Relaxed structures from a DFT study of interstitial Ag in Y3Al5O12 (Ia-3d)

They can include metastable forms and reference structures, such as a clean host or a free molecule. Learned potentials proposed many of the starting structures, and made any amorphous part.

A periodic cell (AgAl20O48Y12, charge +3), relaxed in r2SCAN with forces of up to 0.20 eV/Å left:
81
Lattice="6.0052 6.0052 -6.0052 6.0052 6.0052 6.0052 6.0052 -6.0052 -6.0052" pbc="T T T"
O 11.697 0.678 -10.325
Al 10.558 0.061 -9.084
Al 9.002 2.972 -8.98
O 13.305 2.374 -8.577
O 9.393 1.209 -8.414
Al 11.997 2.944 -7.52
O 8.465 3.376 -7.2
O 7.763 -0.445 -6.541
O 11.369 1.781 -6.366
O 12.591 4.136 -6.381
O 6.897 -4.21 -6.321
Al 9.063 -1.498 -5.986
Al 6.036 0.091 -5.957
Al 12.009 0.051 -6.005
Y 9.017 1.484 -5.999
Al 9.129 4.465 -5.988
Y 15.045 4.476 -5.956
Al 11.973 5.843 -5.914
Al 6.341 5.94 -5.927
O 6.625 1.83 -5.637
O 10.24 -0.35 -5.394
O 7.993 5.624 -5.33
O 13.661 6.134 -5.214
O 14.472 2.614 -4.802
O 8.54 -2.641 -4.748
O 9.661 3.328 -4.742
Al 5.98 3.047 -4.541
Y 12.053 2.974 -4.511
Y 6.346 -2.91 -4.423
O 6.419 -0.549 -4.166
O 12.415 0.617 -4.218
O 11.555 5.299 -4.177
O 8.694 1.27 -3.578
O 15.525 4.775 -3.649
O 9.464 7.228 -3.559
O 7.152 3.741 -3.455
O 4.843 2.344 -3.386
O 13.239 8.407 -3.345
Y 10.542 -0.058 -3.072
Al 3.097 2.996 -3.056
Al 8.835 3.097 -3.082
Y 4.524 -0.026 -2.999
Al 7.6 0.013 -2.973
Y 13.55 5.992 -2.99
Y 7.562 6.06 -2.963
Al 10.529 5.96 -2.934
Al 9.117 8.988 -2.943
O 4.828 -2.489 -2.764
O 13.393 3.693 -2.747
O 8.679 -1.267 -2.431
O 2.69 1.226 -2.404
O 11.09 2.297 -2.434
O 9.369 4.762 -2.358
O 5.659 5.488 -1.813
O 11.683 6.549 -1.741
O 6.694 0.635 -1.582
Y 5.896 3.197 -1.557
Al 12.467 3.033 -1.501
Y 12.053 9.02 -1.506
O 8.164 2.814 -1.33
O 3.622 3.377 -1.212
O 9.715 8.634 -1.181
O 9.626 0.496 -0.902
O 4.306 -0.407 -0.663
O 7.801 6.415 -0.597
Ag 10.438 2.22 -0.479
Al 8.081 1.36 -0.334
O 11.457 4.022 -0.34
Al 9.07 7.495 -0.003
Y 3.197 1.49 0.053
Y 8.839 4.561 0.061
O 5.549 1.79 0.349
O 11.447 10.315 0.328
O 6.575 4.276 0.386
O 10.25 6.306 0.603
O 9.138 2.429 1.039
Al 6.042 3.026 1.515
O 8.66 4.776 2.424
O 4.856 3.629 2.659
Al 7.536 6.037 3.021
O 6.384 5.502 4.279

A periodic cell (AgAl20O48Y12, charge +2, atomic moments summing to 0.9 μB), relaxed in r2SCAN with forces of up to 0.26 eV/Å left:
81
Lattice="6.0052 6.0052 -6.0052 6.0052 6.0052 6.0052 6.0052 -6.0052 -6.0052" pbc="T T T"
O 11.668 0.591 -10.225
Al 10.525 -0.051 -9.037
O 13.251 2.536 -8.659
O 9.424 1.244 -8.475
Ag 11.101 2.474 -7.615
O 8.513 3.329 -7.293
O 7.806 -0.382 -6.695
O 6.608 -4.275 -6.458
O 12.695 4.213 -6.312
Al 8.961 -1.56 -6.038
O 11.234 1.499 -5.957
Al 9.03 4.489 -6.04
Al 6.03 5.97 -6.03
Al 11.999 5.999 -5.956
Y 8.93 1.437 -5.907
Y 15.098 4.498 -5.871
O 6.625 1.824 -5.655
O 7.796 5.605 -5.435
O 13.807 6.367 -5.386
O 10.155 -0.535 -5.292
O 8.37 -2.72 -4.844
O 14.434 2.596 -4.773
O 9.615 3.405 -4.802
Y 6.034 -3.091 -4.628
Al 6.031 3.025 -4.505
Y 12.035 2.973 -4.51
O 6.48 -0.464 -4.357
O 11.648 5.392 -4.21
O 12.403 0.498 -4.147
O 8.743 1.311 -3.641
O 15.387 4.764 -3.604
O 9.377 7.187 -3.622
O 4.83 2.391 -3.368
O 7.228 3.627 -3.359
O 13.136 8.347 -3.385
Y 4.479 0.102 -3.151
Al 7.545 0.217 -3.188
Y 10.549 -0.011 -3.001
Al 9.055 3.059 -3.013
Y 7.525 5.997 -2.986
Al 10.51 5.986 -3.008
Y 13.495 5.96 -3.002
O 5.173 -1.983 -2.883
O 10.808 2.405 -2.655
O 13.242 3.603 -2.652
O 8.464 -1.195 -2.489
O 2.638 1.187 -2.4
O 9.382 4.796 -2.374
Al 6.807 -1.799 -2.035
O 6.421 0.318 -1.846
O 5.611 5.395 -1.761
O 11.633 6.614 -1.803
Al 12.025 2.988 -1.543
Y 5.989 3.063 -1.507
Y 11.96 8.984 -1.494
O 8.39 2.611 -1.239
O 3.61 3.339 -1.243
O 9.578 8.686 -1.235
O 4.25 -0.395 -0.624
O 10.221 0.345 -0.622
O 7.748 6.356 -0.607
O 11.42 4.194 -0.395
Y 3.006 1.451 -0.054
Al 12.009 6.003 -0.071
Al 9 1.487 -0.025
Y 9.028 4.502 -0.028
Al 8.966 7.509 -0.045
Al 5.995 5.869 0.105
O 5.407 1.761 0.301
O 6.626 4.159 0.385
O 11.394 10.222 0.386
O 10.216 6.385 0.535
O 9.596 2.621 1.22
Al 5.943 2.961 1.478
O 8.655 4.758 2.387
O 4.757 3.582 2.629
Al 3.049 2.937 2.923
Al 8.793 2.983 2.876
Al 8.995 8.978 3.011
Al 7.527 5.942 3.056
O 6.381 5.305 4.234

A periodic cell (AgAl20O48Y12, atomic moments summing to 0.8 μB), relaxed in r2SCAN with forces of up to 0.14 eV/Å left:
81
Lattice="6.0052 6.0052 -6.0052 6.0052 6.0052 6.0052 6.0052 -6.0052 -6.0052" pbc="T T T"
O 11.617 0.63 -10.24
Al 10.493 0.033 -9.022
O 13.194 2.442 -8.659
O 9.362 1.218 -8.391
Al 11.97 3.023 -7.529
O 8.358 3.351 -7.234
O 7.825 -0.407 -6.577
O 6.487 -4.191 -6.433
O 11.371 1.821 -6.383
O 12.565 4.268 -6.409
Al 8.951 4.535 -6.058
Al 9.049 -1.544 -5.992
Al 6.07 0.035 -5.955
Al 11.991 0.043 -6.017
Y 9.016 1.513 -6.006
Y 15.037 4.508 -5.991
O 6.665 1.794 -5.558
O 10.228 -0.378 -5.398
O 7.739 5.685 -5.433
O 13.791 6.34 -5.409
O 8.452 -2.774 -4.835
O 14.364 2.676 -4.831
O 9.569 3.413 -4.813
Ag 10.469 6.293 -4.668
Y 5.987 -3.011 -4.537
Al 6.016 3.034 -4.523
Y 12.003 2.992 -4.488
O 6.386 -0.673 -4.274
O 12.344 0.626 -4.238
O 8.655 1.21 -3.657
O 15.379 4.82 -3.635
O 4.775 2.424 -3.437
O 7.215 3.63 -3.393
O 11.6 4.91 -3.382
O 13.228 8.383 -3.408
Y 4.479 0.001 -3.115
Al 7.537 -0.023 -3.117
Y 10.506 0.005 -3.011
Al 8.97 2.977 -2.996
Y 7.496 6.015 -3.012
O 9.384 7.137 -3.009
Al 9.015 8.981 -2.96
Al 14.997 8.988 -3.006
Y 13.486 5.97 -2.944
O 4.767 -2.417 -2.685
O 2.62 1.222 -2.596
O 10.748 2.358 -2.649
O 13.347 3.462 -2.56
O 8.638 -1.222 -2.458
Al 10.488 5.815 -2.336
O 9.18 4.685 -2.19
O 6.392 0.625 -1.972
O 5.621 5.443 -1.802
Y 5.983 3.101 -1.566
Al 11.953 3.075 -1.577
O 11.753 6.762 -1.616
Y 12.024 9.021 -1.512
O 3.654 3.4 -1.27
O 8.332 2.555 -1.209
O 9.631 8.734 -1.147
O 4.002 -0.364 -0.962
O 10.201 0.354 -0.618
O 7.745 6.427 -0.587
O 11.362 4.301 -0.457
Y 2.73 1.539 -0.394
Al 6.203 0.081 -0.305
Al 11.965 0.009 -0.01
Al 9.001 1.487 -0.002
Al 8.976 7.539 -0.019
Y 8.886 4.47 0.055
O 5.618 1.867 0.192
O 6.593 4.279 0.367
O 11.413 10.245 0.357
O 10.189 6.374 0.542
O 9.608 2.614 1.204
Al 6.031 3.014 1.467
O 8.6 4.758 2.367
O 4.791 3.561 2.606
Al 7.48 5.987 2.932
Al 9.032 9.031 2.918
O 6.38 5.432 4.194

A periodic cell (AgAl20O48Y12, charge -1), relaxed in r2SCAN with forces of up to 0.27 eV/Å left:
81
Lattice="6.0052 6.0052 -6.0052 6.0052 6.0052 6.0052 6.0052 -6.0052 -6.0052" pbc="T T T"
Al 12.02 0.049 -11.907
O 11.697 0.609 -10.122
Al 9.071 -2.837 -8.97
Al 10.573 0.029 -8.911
Al 9.119 2.905 -8.893
Al 15.027 3.044 -8.886
O 13.268 2.448 -8.607
O 9.436 1.207 -8.298
Al 12.075 3.055 -7.464
O 8.443 3.342 -7.117
O 7.832 -0.327 -6.562
O 11.386 1.876 -6.37
O 6.462 -4.175 -6.299
O 12.656 4.274 -6.348
Al 6.108 0.053 -5.992
Al 11.971 0.138 -5.997
Al 9.03 4.558 -5.987
Y 15.035 4.552 -5.993
Al 9.019 -1.455 -5.94
Y 9.02 1.552 -5.894
O 6.715 1.855 -5.57
O 10.214 -0.324 -5.362
O 7.829 5.724 -5.387
O 13.835 6.422 -5.391
O 8.431 -2.591 -4.719
O 14.376 2.89 -4.73
O 9.621 3.448 -4.718
Al 6.06 3.061 -4.474
Y 6.035 -2.938 -4.443
Y 12.017 3.075 -4.45
O 6.39 -0.561 -4.177
O 12.119 0.766 -4.218
O 11.666 5.477 -4.194
O 8.622 1.288 -3.507
O 15.447 4.876 -3.547
O 9.432 7.249 -3.486
O 4.816 2.489 -3.356
O 7.239 3.68 -3.312
O 13.267 8.358 -3.298
Y 4.342 0.054 -3.088
Y 13.556 6.059 -2.993
Al 7.473 0.054 -2.948
Y 10.488 0.081 -2.914
Al 9.019 3.083 -2.93
Al 10.575 6.032 -2.915
Y 7.559 6.057 -2.907
O 4.866 -2.405 -2.584
O 10.772 2.476 -2.552
O 13.194 3.76 -2.547
O 8.628 -1.157 -2.351
O 9.431 4.836 -2.328
O 6.351 0.689 -1.756
O 11.765 6.658 -1.794
O 5.658 5.378 -1.685
Y 6.022 3.033 -1.482
Al 11.976 3.096 -1.437
Y 12.035 9.011 -1.439
O 8.376 2.744 -1.113
O 3.712 3.453 -1.118
O 9.582 8.679 -1.1
O 7.741 6.469 -0.721
O 10.257 0.399 -0.577
O 4.285 -0.338 -0.519
O 11.442 4.287 -0.294
Al 6.058 0.021 0.003
Al 9.047 1.563 0.031
Y 9.121 4.661 0.115
Al 8.954 7.516 0.207
Y 3.271 1.567 0.279
O 5.517 1.874 0.416
O 10.453 6.511 0.403
O 11.476 10.284 0.391
O 6.701 4.439 0.794
O 9.716 2.6 1.261
Al 6.052 3.005 1.627
O 8.549 6.441 1.555
Al 7.312 5.508 2.352
O 8.743 4.507 2.59
O 4.778 3.566 2.696
O 6.393 5.3 4.015
Ag 7.937 7.178 3.992

A periodic cell (AgAl20O48Y12, charge -1), relaxed in r2SCAN with forces of up to 0.26 eV/Å left:
81
Lattice="6.0052 6.0052 -6.0052 6.0052 6.0052 6.0052 6.0052 -6.0052 -6.0052" pbc="T T T"
O 11.741 0.581 -10.22
Al 10.592 -0.014 -9.008
Al 9.111 2.997 -9.002
O 13.124 2.389 -8.668
O 9.485 1.213 -8.425
Al 11.961 3.035 -7.508
O 8.737 3.372 -7.196
O 7.859 -0.346 -6.559
O 11.419 1.793 -6.399
O 12.652 4.226 -6.436
O 6.676 -4.182 -6.315
Al 9.047 -1.499 -5.977
Y 9.07 1.519 -6.019
Y 15.019 4.577 -5.898
O 7.537 5.251 -5.932
O 6.62 1.889 -5.784
Al 9.151 4.608 -5.828
O 10.274 -0.37 -5.4
O 13.796 6.426 -5.377
O 8.402 -2.61 -4.753
O 14.412 2.638 -4.686
O 9.723 3.322 -4.738
Al 5.991 3.038 -4.558
Y 5.992 -3.011 -4.523
Y 12.091 2.981 -4.509
O 9.236 5.906 -4.463
O 12.42 0.665 -4.297
O 11.819 5.243 -4.299
O 6.379 -0.514 -4.245
O 8.632 1.273 -3.663
O 15.42 4.8 -3.56
O 4.823 2.42 -3.377
O 7.233 3.62 -3.419
O 13.331 8.404 -3.288
Al 10.503 5.618 -3.203
Y 10.516 0.067 -3.051
Y 4.518 0.016 -3.002
Al 7.49 0.11 -3.042
Al 3.039 3.029 -2.957
Al 9.007 2.977 -2.991
Y 13.547 6.031 -2.979
Al 8.71 -2.797 -2.912
Y 7.634 6.045 -2.902
O 4.838 -2.338 -2.708
O 10.839 2.408 -2.607
O 13.276 3.598 -2.566
Ag 10.503 7.799 -2.6
O 8.612 -1.081 -2.441
O 2.692 1.256 -2.38
O 9.369 4.65 -2.254
O 6.396 0.666 -1.801
O 5.693 5.384 -1.779
O 11.713 6.129 -1.834
Y 6.045 3.016 -1.492
Al 12.041 3.017 -1.468
Y 12.566 9.617 -1.409
O 8.376 2.6 -1.217
O 3.659 3.373 -1.173
O 9.223 8.851 -1.084
O 4.31 -0.35 -0.723
O 10.211 0.435 -0.564
O 7.804 6.382 -0.587
O 11.407 4.164 -0.281
Al 6.041 0.008 -0.025
Al 11.957 0.091 -0.017
Y 3.015 1.458 -0.042
Al 8.989 1.535 0.015
Y 9.044 4.522 -0.002
Al 6.035 5.995 -0.006
Al 12.037 6.008 -0.033
Al 8.966 7.556 0.046
O 5.449 1.808 0.395
O 6.681 4.208 0.364
O 11.265 10.246 0.356
O 10.233 6.433 0.564
O 9.622 2.652 1.222
Al 6.091 3.015 1.562
O 8.611 4.827 2.45
O 5.174 3.943 2.753
Al 7.53 6.139 2.946
O 6.303 5.777 4.13

A periodic cell (AgAl20O48Y12, charge +5), relaxed in r2SCAN with forces of up to 0.18 eV/Å left:
81
Lattice="6.0052 6.0052 -6.0052 6.0052 6.0052 6.0052 6.0052 -6.0052 -6.0052" pbc="T T T"
O 11.663 0.602 -10.287
Al 10.507 -0.012 -9.059
Al 8.996 3.01 -8.926
O 13.226 2.365 -8.586
O 9.351 1.197 -8.45
Al 11.984 2.96 -7.471
O 9.242 -2.664 -7.178
O 8.347 3.339 -7.227
Al 7.239 -2.4 -7.136
O 7.747 -0.633 -6.589
O 6.674 -4.081 -6.458
O 11.35 1.76 -6.372
O 12.61 4.18 -6.384
Al 8.999 4.474 -6.053
Al 12.005 0.028 -6.041
Y 9.006 1.478 -6.043
Y 14.981 4.421 -6.038
Al 6.081 5.867 -5.97
Al 11.962 5.918 -6.037
Al 9.126 -1.523 -5.828
O 6.613 1.765 -5.655
O 10.263 -0.356 -5.382
O 7.817 5.634 -5.421
O 13.706 6.251 -5.371
O 14.414 2.592 -4.87
O 9.569 3.331 -4.841
O 8.377 -2.683 -4.75
Al 5.976 2.977 -4.533
Y 12.023 2.985 -4.512
Y 6.077 -2.992 -4.342
O 12.402 0.563 -4.251
O 11.567 5.372 -4.254
O 6.347 -0.627 -4.228
O 8.594 1.182 -3.684
O 15.413 4.77 -3.683
O 9.379 7.171 -3.571
O 13.295 8.395 -3.498
O 4.767 2.385 -3.379
O 7.178 3.586 -3.38
Y 10.516 -0.114 -3.101
Al 8.906 3.006 -3.146
Y 13.496 6.005 -3.115
Y 4.483 -0.014 -2.997
Al 7.498 -0.03 -3
Al 10.503 5.93 -2.969
Y 7.505 5.983 -2.985
Al 9.019 8.944 -2.959
O 10.657 2.259 -2.849
O 13.271 3.668 -2.828
O 4.771 -2.439 -2.624
O 8.647 -1.246 -2.404
O 2.629 1.217 -2.421
O 9.365 4.704 -2.367
O 6.399 0.617 -1.779
O 5.588 5.365 -1.806
O 11.687 6.564 -1.793
Y 5.937 3.008 -1.556
Y 12.006 8.974 -1.542
O 8.501 2.578 -1.209
O 9.664 8.607 -1.236
Ag 10.742 2.422 -0.899
O 4.216 -0.424 -0.661
O 10.163 0.492 -0.655
O 7.762 6.378 -0.647
O 11.617 4.158 -0.475
Al 9.017 7.473 -0.064
Al 11.966 6.084 0.025
Y 3.146 1.408 0.111
Al 8.763 1.434 0.124
Y 8.823 4.569 0.076
O 5.385 1.781 0.31
O 6.592 4.187 0.308
O 11.382 10.196 0.327
O 10.196 6.301 0.561
O 9.732 2.602 1.075
Al 6.003 2.979 1.459
O 8.621 4.754 2.41
O 4.788 3.563 2.581
Al 9.013 8.969 2.852
Al 7.492 6.012 3.015
O 6.333 5.432 4.235

A periodic cell (AgAl20O48Y12, charge +4, atomic moments summing to 0.9 μB), relaxed in r2SCAN with forces of up to 0.22 eV/Å left:
81
Lattice="6.0052 6.0052 -6.0052 6.0052 6.0052 6.0052 6.0052 -6.0052 -6.0052" pbc="T T T"
O 11.776 0.607 -10.29
O 9.401 -1.236 -9.382
Al 10.564 0.06 -9.251
Al 9.01 2.984 -8.956
O 9.507 1.189 -8.428
O 13.282 2.228 -8.379
Al 11.966 3.035 -7.422
O 8.453 3.308 -7.168
Al 9.855 -0.878 -7.136
O 8.119 -0.245 -6.896
O 6.633 -4.252 -6.403
O 11.447 1.791 -6.316
O 12.648 4.211 -6.334
Al 9.049 4.476 -5.98
Y 15.033 4.457 -6.015
Al 12.027 5.947 -5.977
Al 6.071 5.959 -6.045
Y 9.008 1.563 -5.817
Ag 8.083 -1.661 -5.551
O 6.575 1.719 -5.563
O 10.306 -0.319 -5.499
O 7.836 5.597 -5.39
O 13.828 6.322 -5.39
O 14.432 2.626 -4.744
O 9.646 3.396 -4.719
Y 5.802 -3.174 -4.534
Y 12.034 3.009 -4.452
O 8.123 -3.149 -4.357
O 6.655 -0.71 -4.373
Al 5.981 2.975 -4.436
O 12.442 0.584 -4.15
O 11.65 5.366 -4.195
O 8.693 1.161 -3.56
O 9.421 7.105 -3.486
O 7.256 3.551 -3.343
O 13.247 8.388 -3.348
O 4.778 2.408 -3.235
Y 13.494 6.062 -3.095
Al 7.596 -0.067 -2.951
Y 10.56 -0.051 -2.975
Y 7.571 5.865 -3.027
Y 4.495 -0.012 -2.933
Al 9.065 2.96 -2.946
Al 10.55 5.896 -2.929
Al 9.151 8.868 -2.819
O 4.855 -2.39 -2.649
O 10.812 2.348 -2.608
O 13.239 3.593 -2.606
O 8.675 -1.326 -2.367
O 2.674 1.181 -2.324
O 9.402 4.714 -2.3
O 6.404 0.521 -1.819
O 5.483 5.338 -1.842
O 11.679 6.559 -1.746
Y 6.162 2.847 -1.465
Al 12.024 2.967 -1.502
Y 12.071 8.99 -1.455
O 8.413 2.578 -1.19
O 9.704 8.563 -1.112
O 3.449 3.419 -0.966
O 4.252 -0.407 -0.598
O 10.253 0.318 -0.582
O 7.79 6.371 -0.613
O 11.448 4.206 -0.336
Al 9.024 1.439 -0.011
Y 8.966 4.451 0.05
Al 11.836 6.065 -0.005
Y 3.051 1.421 0.084
Al 6.102 6.062 0.124
Al 9.005 7.473 0.076
O 5.436 1.739 0.379
O 6.621 4.209 0.356
O 11.414 10.207 0.443
O 10.192 6.32 0.714
O 9.588 2.565 1.235
Al 6.018 2.984 1.512
O 8.671 4.75 2.451
O 4.799 3.551 2.651
Al 8.95 8.936 3.021
Al 7.546 5.965 3.069
O 6.406 5.319 4.242

A periodic cell (AgAl40O96Y24, charge +4, atomic moments summing to 0.9 μB), relaxed in r2SCAN:
161
Lattice="0 0 -12.0104 0 12.0104 0 12.0104 0 0" pbc="T T T"
Al 5.998 0.009 -12.002
Al 9.011 1.513 -11.958
Al 6.003 6.002 -12.006
O 5.377 1.788 -11.605
O 6.625 4.217 -11.614
O 0.612 7.8 -11.629
O 11.406 10.28 -11.56
O 7.786 0.389 -11.364
O 4.219 5.625 -11.383
O 10.223 6.384 -11.424
O 1.768 11.646 -11.392
O 2.401 3.36 -10.78
O 8.391 8.608 -10.794
O 3.621 9.406 -10.795
O 9.628 2.657 -10.713
Y 0.046 3.107 -10.68
Al 5.997 3.009 -10.501
Al 0.011 9.01 -10.512
Y 5.995 9.001 -10.51
O 0.378 5.423 -10.313
O 6.349 6.614 -10.202
O 5.632 11.413 -10.199
O 11.639 0.673 -10.109
O 2.714 7.275 -9.678
O 9.278 10.724 -9.67
O 3.324 1.199 -9.557
O 8.635 4.837 -9.605
O 7.214 2.391 -9.352
O 4.784 3.625 -9.356
O 10.822 8.4 -9.351
O 1.231 9.592 -9.368
Al 1.526 6.163 -9.227
Al 8.872 3.112 -9.061
Y 10.444 6.133 -9.105
Al 10.496 11.741 -9.097
Y 1.569 11.844 -9.053
Al 4.508 0.004 -8.983
Al 3.091 2.974 -9.028
Y 4.528 6.014 -9.001
Al 7.476 6.026 -8.988
Al 3.056 9.008 -9.008
Al 8.947 8.982 -9.003
Y 7.449 11.984 -9.013
O 11.006 3.844 -8.67
O 4.795 8.386 -8.623
O 7.199 9.617 -8.629
O 1.179 2.618 -8.55
O 2.397 4.772 -8.462
O 8.614 7.233 -8.393
O 3.403 10.771 -8.387
O 9.538 1.127 -8.339
Ag 11.414 1.817 -8.128
Al 0.653 4.263 -7.91
O 0.385 6.268 -7.866
O 5.631 0.631 -7.784
O 6.374 5.369 -7.786
O 11.64 11.334 -7.815
Y 5.984 3.003 -7.461
Y 0.013 9.004 -7.477
Al 6 9.001 -7.49
O 8.508 3.334 -7.253
O 3.574 2.686 -7.219
O 2.369 8.595 -7.248
O 9.615 9.388 -7.242
O 1.741 0.368 -6.648
O 10.255 5.65 -6.587
O 4.207 6.341 -6.637
O 7.788 11.653 -6.629
O 6.61 7.779 -6.373
O 5.4 10.225 -6.369
O 11.287 1.614 -6.16
O 0.682 4.26 -6.211
Al 2.968 1.503 -6.023
Al 9.049 4.5 -6.009
Al 6.019 6.001 -5.995
Al 3.011 7.497 -6.013
Y 8.991 7.495 -5.988
Y 3.036 10.498 -5.987
Al 8.978 10.492 -6.019
Al 5.982 12.006 -5.994
Y 8.9 1.49 -5.86
Al 11.997 6.017 -5.866
Al 0.037 11.898 -5.897
Y 3.082 4.511 -5.826
O 11.445 7.784 -5.665
O 6.602 1.795 -5.619
O 5.408 4.212 -5.607
O 0.627 10.182 -5.629
O 4.196 0.376 -5.428
O 7.802 5.612 -5.42
O 1.798 6.395 -5.365
O 10.222 11.579 -5.356
O 2.402 2.598 -4.763
O 9.607 3.375 -4.771
O 3.613 8.636 -4.804
O 8.388 9.374 -4.795
Y 0.015 3.006 -4.508
Al 6.005 3 -4.464
Al 0.01 8.981 -4.484
Y 6.002 9.002 -4.491
O 0.373 0.56 -4.19
O 11.631 5.407 -4.16
O 5.632 6.598 -4.219
O 6.372 11.422 -4.216
O 8.624 1.214 -3.584
O 3.383 4.78 -3.573
O 9.373 7.224 -3.616
O 2.638 10.79 -3.618
O 10.796 9.612 -3.381
O 4.787 2.386 -3.35
O 7.224 3.599 -3.342
O 1.216 8.397 -3.35
Y 4.507 0 -2.997
Y 10.495 0.004 -2.97
Al 3.002 2.975 -2.979
Al 9.009 3.013 -2.979
Y 1.509 6.01 -2.976
Al 4.515 6.009 -2.982
Y 7.498 6.002 -3.003
Al 10.492 6.02 -2.972
Al 3.008 9.009 -3.008
Al 9.002 9.006 -3.007
Al 1.517 11.989 -2.978
Al 7.492 12.005 -2.979
O 10.787 2.373 -2.652
O 1.223 3.599 -2.645
O 7.223 8.406 -2.625
O 4.789 9.617 -2.628
O 2.627 1.199 -2.361
O 9.37 4.796 -2.373
O 3.38 7.228 -2.395
O 8.639 10.797 -2.388
O 6.373 0.609 -1.763
O 5.635 5.392 -1.769
O 11.638 6.648 -1.785
O 0.363 11.394 -1.776
Al 12.003 2.992 -1.557
Y 6.005 2.999 -1.483
Y 0.002 9.021 -1.499
Al 6.006 9.014 -1.498
O 8.428 2.632 -1.178
O 3.604 3.36 -1.2
O 9.625 8.652 -1.215
O 2.39 9.392 -1.219
O 1.797 5.644 -0.609
O 7.785 6.372 -0.604
O 4.215 11.651 -0.591
O 10.232 0.379 -0.541
O 0.587 1.792 -0.384
O 11.401 4.23 -0.437
O 5.402 7.792 -0.365
O 6.606 10.231 -0.355
Al 12.004 6.041 -0.065
Y 3.059 7.527 -0.054
Al 0.01 0.004 -0.049
Y 3.022 1.494 -0.02
Al 3.015 4.508 -0.006
Y 8.983 4.522 -0.04
Al 8.996 7.512 -0.023
Al 3.003 10.515 -0.007
Y 8.954 10.502 -0.034

A periodic cell (AgAl40O96Y24, charge +4, atomic moments summing to 0.9 μB), relaxed in r2SCAN:
161
Lattice="0 0 -12.0104 0 12.0104 0 12.0104 0 0" pbc="T T T"
Y 9.017 4.501 -11.99
Al 0.006 6.026 -11.995
Al 5.98 6.027 -12.006
Y 2.989 7.514 -11.983
Al 9.028 7.53 -11.959
O 5.443 1.798 -11.668
O 6.639 4.258 -11.651
O 0.566 7.832 -11.595
O 11.367 10.28 -11.59
O 7.817 0.367 -11.431
O 4.224 5.644 -11.397
O 10.206 6.38 -11.362
O 1.802 11.648 -11.425
O 9.623 2.626 -10.8
O 2.404 3.386 -10.796
O 8.423 8.7 -10.784
O 3.609 9.405 -10.791
Al 6.02 3.033 -10.531
Y 0.055 3.062 -10.529
Y 5.978 9.025 -10.498
Al 11.973 9.057 -10.467
O 11.747 0.698 -10.325
O 5.615 11.427 -10.254
O 0.372 5.419 -10.219
O 6.396 6.64 -10.227
O 3.363 1.215 -9.629
O 8.644 4.807 -9.6
O 2.63 7.235 -9.613
O 7.237 2.421 -9.388
O 4.801 3.605 -9.389
O 1.213 9.649 -9.357
O 9.379 10.848 -9.374
Al 10.535 0.171 -9.281
O 10.764 8.488 -9.265
Y 7.45 0.109 -9.145
Y 1.527 0.024 -9.038
Al 3.01 3.011 -9.012
Al 9.029 3.048 -9.004
Al 1.517 6.001 -9.013
Y 4.504 6.011 -9.023
Al 7.508 6.022 -9.003
Y 10.519 6 -8.995
Al 3.01 9.023 -9.03
Al 8.929 8.973 -9.021
Al 4.483 12.006 -9.034
O 1.225 2.398 -8.633
O 10.811 3.639 -8.647
O 4.77 8.415 -8.645
O 7.199 9.629 -8.641
O 9.451 1.256 -8.44
O 2.649 4.792 -8.404
O 8.639 7.239 -8.372
O 3.367 10.807 -8.382
O 11.452 11.433 -7.872
O 5.626 0.597 -7.817
O 6.375 5.393 -7.805
O 0.389 6.609 -7.786
Al 0.017 3.034 -7.511
Y 6.002 3.043 -7.531
Y 0.15 8.876 -7.499
Al 5.983 9.007 -7.527
O 3.62 2.622 -7.222
O 8.412 3.379 -7.203
O 2.405 8.636 -7.228
Al 9.817 11.159 -7.192
O 9.418 9.458 -7.013
O 8.089 11.805 -6.94
O 1.763 0.369 -6.638
O 10.23 5.649 -6.603
O 4.219 6.377 -6.604
O 11.44 1.832 -6.356
O 0.616 4.243 -6.375
O 6.578 7.788 -6.404
O 5.427 10.247 -6.362
Al 5.8 0.102 -6.067
Al 2.961 1.523 -6.016
Y 3 4.505 -6.01
Al 9.016 4.527 -6.006
Al 0.007 5.992 -5.981
Al 6.005 5.983 -6.041
Al 2.979 7.48 -6.022
Y 9.037 7.462 -5.955
Y 2.943 10.505 -6.006
Al 0.068 0.093 -5.93
Y 9.012 1.627 -5.893
O 0.577 10.239 -5.681
O 6.581 1.745 -5.649
O 5.417 4.212 -5.648
O 11.386 7.795 -5.639
Ag 8.031 10.392 -5.592
O 10.268 11.725 -5.553
O 4.159 0.367 -5.372
O 7.794 5.649 -5.403
O 1.774 6.378 -5.391
O 2.382 2.638 -4.79
O 9.618 3.437 -4.754
O 3.536 8.634 -4.801
Al 5.991 2.992 -4.514
Y 0.02 3.055 -4.492
Y 5.753 8.79 -4.525
Al 11.981 9.026 -4.511
O 8.077 8.912 -4.397
O 6.616 11.37 -4.404
O 0.386 0.609 -4.189
O 11.651 5.397 -4.194
O 5.63 6.579 -4.221
O 8.677 1.209 -3.608
O 3.379 4.787 -3.615
O 2.637 10.794 -3.606
O 9.415 7.166 -3.522
O 4.786 2.382 -3.381
O 7.229 3.581 -3.396
O 1.185 8.431 -3.371
O 10.754 9.618 -3.39
Y 4.466 0.039 -2.98
Al 7.561 0.003 -2.986
Y 10.537 0.001 -2.999
Al 3.001 3.019 -3.002
Al 9.032 3.008 -2.966
Y 7.528 5.907 -3.044
Y 1.512 6.012 -2.99
Al 4.497 5.987 -2.985
Al 2.948 9.012 -2.989
Al 1.512 12.008 -2.981
Al 10.543 5.958 -2.94
Al 9.105 8.911 -2.855
O 4.831 9.639 -2.669
O 10.805 2.401 -2.633
O 1.228 3.63 -2.632
O 2.65 1.211 -2.397
O 3.388 7.242 -2.42
O 7.253 8.225 -2.358
O 8.633 10.742 -2.404
O 9.379 4.768 -2.345
O 6.368 0.57 -1.854
O 5.656 5.405 -1.791
O 11.661 6.623 -1.754
O 0.372 11.383 -1.792
Al 0.009 3.027 -1.508
Y 5.996 3.032 -1.511
Y 0.032 9.009 -1.469
Al 5.932 9.043 -1.438
O 8.382 2.633 -1.223
O 3.619 3.385 -1.219
O 2.409 9.38 -1.215
O 9.682 8.641 -1.149
O 10.228 0.376 -0.632
O 1.793 5.661 -0.589
O 7.774 6.471 -0.63
O 4.224 11.648 -0.639
O 0.642 1.808 -0.413
O 11.404 4.239 -0.371
O 6.607 10.244 -0.362
O 5.347 7.813 -0.341
Al 0.044 0.028 -0.053
Y 9.005 10.526 -0.05
Al 5.991 0.007 -0.028
Y 3.004 1.523 -0.003
Al 9.021 1.52 -0.032
Al 3.009 4.517 -0.003
Al 3.012 10.521 -0.006
